Computed values

rhombohedral InGa₂B₂Bi₅ (R3m); PBEsol; C33 97.06 GPa; C44 20.37 GPa; Poisson's ratio (Voigt–Reuss–Hill average) 0.313; polycrystalline longitudinal elastic wave velocity v_l 3.139 km s⁻¹; transverse wave speed c_T in a polycrystalline solid 1.637 km s⁻¹; elastic-constant Debye temperature T_D 179.2 K
rhombohedral Gd₂B (R-3m); PBEsol; magnetic moment per atom 5.1 μB per atom
rhombohedral CaMgAsCl (R-3m), at 6 GPa; PBEsol+D3(BJ); volume per atom 21 Å^3/atom
orthorhombic Al₄PAs₂Sb (Pmm2); HSE06 (remark: doubtful: it includes the strain energy of another functional's geometry); formation enthalpy -0.5 eV per atom
tetragonal BeHg₃Te₄ (I-42m); rVV10 (remark: without LO-TO splitting); highest-frequency Γ mode without LO–TO splitting 396 cm^-1
Au2B (P63/mmc); PBEsol; product of resistivity and electron mean free path along the c direction 8.534 10⁻¹⁶ Ω m²
In3Ga5Sb8 (P3m1); PET-OMat-S (machine-learned potential); volume per atom 33 Å^3/atom
NaScSe2 (P-3m1); mBEEF; computed band gap E_g 1.9 eV
hexagonal BaPdO₃ (P6₃mc); MACE-MPA-0 (machine-learned potential) (remark: without LO-TO splitting); highest-frequency Γ mode without LO–TO splitting 553 cm^-1
rhombohedral Pt₃SO₅ (R3); HSE06+D3(BJ); computed band gap E_g 2.7 eV
half-Heusler ZrPdSn, -1% biaxial strain in the (111) plane; optB88-vdW; volume per atom 22 Å^3/atom; vs lab value: unstrained ZrPdSn (F-43m): volume 21.05 Å³/atom (diffraction)
cubic YLu₃Ni₄Sb₄ (P-43m); PET-OMat-S (machine-learned potential); formation enthalpy -0.9 eV per atom
A15 Ta₃Sn, -2.4% biaxial strain in the (001) plane; r2SCAN+SOC; density of states N(E) averaged over approximately E_F ± 0.2 eV 0.966 states/eV per atom; strain-induced change in total energy 22.82 meV/atom; average in-plane normal stress (+ tensile, − compressive) -9.191 GPa
tetragonal Cu₃Sc₃SiSe₈ (P-4), -3.6% biaxial strain in the (001) plane; HSE06; a 5.602 Å; unit cell dimension c 11.70 Å; volumetric mass density 4.458 g/cm3; mean nearest-neighbour (NN) spacing 2.421 Å; d_min(Cu–first shell) 2.446 Å; longest Cu–X distance (X = first-shell neighbor) 2.473 Å
CaYS2 (P4/mmm); PET-MAD-S 1.6 (machine-learned potential); K_0 75 GPa
monoclinic KLaTi₂O₆ (C2/m), +2% uniaxial strain along [010]; r2SCAN; a 11.35 Å; length of lattice vector b 5.521 Å; unit cell dimension c 5.877 Å; volumetric mass density 3.592 g/cm3; mean nearest-neighbour (NN) spacing 1.984 Å; d_min(Ti–first shell) 1.737 Å
tetragonal NiCo₂Pd (P4mm); PBEsol (remark: without LO-TO splitting); highest-frequency Γ mode without LO–TO splitting 275 cm^-1
rhombohedral NiPtF₆ (R-3), -0.75% biaxial strain in the (10-10) plane; HSE06 (remark: without LO-TO splitting); highest-frequency Γ mode without LO–TO splitting 643 cm^-1
hexagonal TiNbAlC (P-6m2); PET-OMAD-S (machine-learned potential); G_Hill 105.1 GPa; Hill-averaged Young's modulus 254.3 GPa; C11 280.4 GPa; C12 77.13 GPa; C13 81.89 GPa; C33 272.1 GPa
tetragonal Hf₂PdSb₃ (P-4m2); r2SCAN; density of states N(E) averaged over approximately E_F ± 0.2 eV 0.480 states/eV per atom
CuMoO₄-III (P-1); PBEsol (remark: not the ground state; doubtful: two programs disagree under PBEsol); magnetic moment per atom 0.1 μB per atom
spinel MgGa2O4 (Fd-3m); PET-OMat-S (machine-learned potential); volume per atom 11 Å^3/atom
Sc5Rh (C2/m); PBEsol; min. optical phonon freq. at Γ (imag. as negative) 100.6 cm^-1
Ag2ZnTiTe4 (I-4); BEEF-vdW (remark: without LO-TO splitting); highest-frequency Γ mode without LO–TO splitting 258 cm^-1
cubic K₂HfRuO₆ (Fm-3m), on the lattice of K2NbRuO6; PBEsol; density of states N(E) averaged over approximately E_F ± 0.2 eV 0.464 states/eV per atom
hexagonal RhCuAl₂ (P6₃mc); LAK; density of states N(E) averaged over approximately E_F ± 0.2 eV 0.381 states/eV per atom
SrGaB2O6 (R-3); r2SCAN+D4; volume per atom 11 Å^3/atom
hexagonal Sc₃NiGa₃Ge₂ (P-62m); PBEsol; formation enthalpy -0.7 eV per atom
tetragonal Ca₄La₄IrRu (I4/mmm); r2SCAN; density of states N(E) averaged over approximately E_F ± 0.4 eV 0.881 states/eV per atom; largest normal-mode wavenumber at the simulation cell's Brillouin-zone center 209.2 cm^-1
orthorhombic Ga₅N₂Sb₃ (Imm2); PBEsol (remark: without LO-TO splitting); highest-frequency Γ mode without LO–TO splitting 615 cm^-1
Pt2Ag5 (C2/m); PBEsol; computed band gap E_g 0.0 eV
monoclinic CdPbSn₂S₃Se (Pm); PET-OMAD-S (machine-learned potential); formation enthalpy -0.5 eV per atom